1. LuOBr (space group P2_13): HSEsol magnetic moment 0.00 μB per atom
2. TiW4C5 (titanium tungsten carbide) (space group R-3m), spin polarisation off: DFT-r2SCAN formation energy -0.32 eV per atom
3. Ti3HgN (titanium mercury nitride) (space group Pm-3m): DFT-r2SCAN density 8.26 g/cm³, cohesive energy 4.83 eV/atom, states at Fermi level 0.587 per eV per atom
4. TiFeAs (space group Pnma): DFT-HSE06 theoretical band gap 0.00 eV
5. Co3Fe3O8 (space group C2/m): DFT-r2SCAN density 5.57 g/cm³, energy above competing phases 16 meV/atom, cohesive energy 5.12 eV/atom
6. MnCoRhSb (space group F-43m): DFT-r2SCAN largest atomic moment 3.88 μB, magnetisation 1.19 T, size of the spin polarisation at Fermi level 100 %, lead of parallel spins over the best other order 127 meV per magnetic atom; vs experiment: MnCoRhSb (alloy, F-43m): saturation moment per atom 1.375 μB (5 K, SQUID magnetometry)
7. LiAlSe2 (lithium aluminum selenide) (space group Pna2_1): r2SCAN+rVV10 magnetic moment 0.00 μB per atom
8. CsCuMnF5 (space group Imma): r2SCAN+U largest atomic moment 4.18 μB, magnetisation 0.36 T, lead of parallel spins over the best other order -78 meV per magnetic atom
9. Ca2ScSi2 (calcium scandium silicide) (space group P4/mbm): DFT-r2SCAN formation energy -0.54 eV per atom
10. NaPrPb6 (space group P63/mmc): DFT-r2SCAN volume 29.7 Å³ per atom
11. Ba3CuTaN4 (barium copper tantalum nitride) (space group P4/nmm): DFT-r2SCAN formation energy -0.86 eV per atom
12. intermetallic Rb5Cd2Tl11 (space group Amm2): r2SCAN+rVV10 formation energy -0.15 eV per atom
13. KAuI3 (potassium gold iodide) (space group P2_1/c), spin polarisation off: r2SCAN+rVV10 formation energy -0.73 eV per atom
14. VBO3 (space group C2/m): DFT-PBE formation energy -2.24 eV per atom
15. Cs2Co2O5 (cesium cobalt oxide) (space group C2/m): r2SCAN+U density 4.97 g/cm³, energy above competing phases 138 meV/atom
16. CuAlTe2 (copper aluminum telluride) (space group I-42d): r2SCAN with spin-orbit coupling spin splitting at the conduction edge in r2SCAN 19 meV, valley splitting of the valence edge in r2SCAN 0.000 meV